DFT results

HfTi₅N₆ [C2/m, monoclinic], uniaxial [100] strain of +0.8% by GGA-PBEsol → computed band gap 0.0 eV
TiSn₂S₅Se [P3m1, trigonal], ε = +2.25% along [0001], all other strain components zero by HSEsol (remark: doubtful: the step to a band edge, which was taken from another method's bands, may not hold here) → computed band gap 0.7 eV
wurtzite BeS [P63mc] by HSE06@PBE → computed band gap 4.6 eV; vs experimental value: BeS (F-43m): band gap = 5.5 eV
CdI2-type magnesium iodide, ε_biax = +1.6% in the (0001) plane by r2SCAN+rVV10 → computed band gap 3.9 eV
WMoSe2Te2 [P-6m2], +1% biaxial strain in the (0001) plane, other dimensions held by HSE06@PBE (remark: doubtful: the step to a band edge, which was taken from another method's bands, may not hold here) → computed band gap 1.2 eV
PdNi3Ge4 [Pm], -2.4% biaxial strain in the (010) plane, other dimensions held by GGA-PBEsol → computed band gap 0.0 eV
ordered GeS₁.₇₅Se₀.₂₅ [R3m, rhombohedral], fixed Sn₄S₇Se cell by r²SCAN → computed band gap 0.2 eV
ordered Cd₀.₂₅Zn₀.₇₅Te [Cm, monoclinic] by HSE06@PBE → computed band gap 1.9 eV
RuCoAl [Cmcm, orthorhombic] by GGA-PBEsol → computed band gap 0.0 eV
ordered In₀.₅Al₀.₅N [P3m1, trigonal], uniaxial [0001] strain of -1.5% by GW (G0W0@PBE) → computed band gap 1.6 eV; vs experimental value: In0.5Al0.5N (alloy, wurtzite, P63mc): optical gap = 2.56 eV (film, sputtered on sapphire, degenerate n-type 10^20-10^21 cm-3, Burstein-Moss shifted)
NbSi₄C₄Sn [Imm2, orthorhombic] by GGA-PBE → computed band gap 0.0 eV
Ti₃MoSi₂C₆ [C2, monoclinic], ε_biax = +2% in the (001) plane by GGA-PBEsol → computed band gap 0.0 eV
Cd₂AsCl [P3m1, trigonal], at 3 GPa by HSE → computed band gap 0.0 eV
marcasite-type ruthenium diantimonide [Pnnm, orthorhombic] by r2SCAN0 → computed band gap 1.4 eV; vs experimental value: band gap = 0.29 eV (marcasite, single crystal, electrical resistivity)
YH3 [Pm-3m] by HSE → computed band gap 3.7 eV; vs experimental value: YH3 (P-3c1): optical gap = 2.8 eV
GaBP₂ [P4̄m2, tetragonal], at 5 GPa by GGA-PBEsol (remark: doubtful: the gap is so narrow that the bands may be crossed or inverted) → computed band gap 0.1 eV
CdCl₂ (cadmium chloride) [R3̄m, rhombohedral], +3% [11̄00]/[0001] shear strain by HSE06@PBE → computed band gap 4.7 eV; vs experimental value: unstrained CdCl2 (R-3m): band gap = 6.4 eV (single crystal, near-normal-incidence reflectance)
LuGaPAs [Pmm2, orthorhombic], ε_biax = +0.8% in the (010) plane by GGA-PBEsol (remark: doubtful: the gap is so narrow that the bands may be crossed or inverted) → computed band gap 0.1 eV
cubic BaFeO3 [Pm-3m], spins ferromagnetic by GGA-PBE → computed band gap 0.0 eV
LiVF4 [I41/a], spins alternating (001) planes by GGA-PBEsol → computed band gap 1.3 eV
tausonite (strontium titanate), uniaxial [001] strain of +1% by r²SCAN → computed band gap 2.2 eV; vs experimental value: unstrained SrTiO3 (perovskite, Pm-3m): band gap = 3.25 eV (ellipsometry)
ordered K₀.₅Na₀.₅I [R3̄m, rhombohedral] by GW (G0W0@PBE) → computed band gap 5.9 eV
YTaO₄ (yttrium tantalate) [P2₁, monoclinic], ε_biax = -0.5% in the (010) plane by GGA-PBE → computed band gap 3.1 eV; vs experimental value: YTaO4 (phase not stated): optical gap = 5.1 eV (undoped, absorption and luminescence spectra)
Ti3TaNb2C6 [P2/m] by GGA-PBEsol → computed band gap 0.0 eV